Compound, Symmetry, Functional, Remark, Heat of formation [eV/atom], lab value
K4AuI2Cl, "P-1, no. 2", PBEsol+D3, doubtful: it includes the strain energy of another functional's geometry, -1.48, -
intermetallic PtGa, "R-3m, no. 166", DFT-r2SCAN, doubtful: it includes the strain energy of another functional's geometry, -0.57, "PtGa (P213): formation enthalpy -115 kJ/mol, or -0.594 eV per atom (give or take 0.024, by direct synthesis calorimetry)"
intermetallic V4Cr, "R-3m, no. 166", DFT-HSE06, doubtful: it includes the strain energy of another functional's geometry, 0.16, -
NiOF3, C2/m, DFT-r2SCAN, doubtful: it includes the strain energy of another functional's geometry, -1.42, -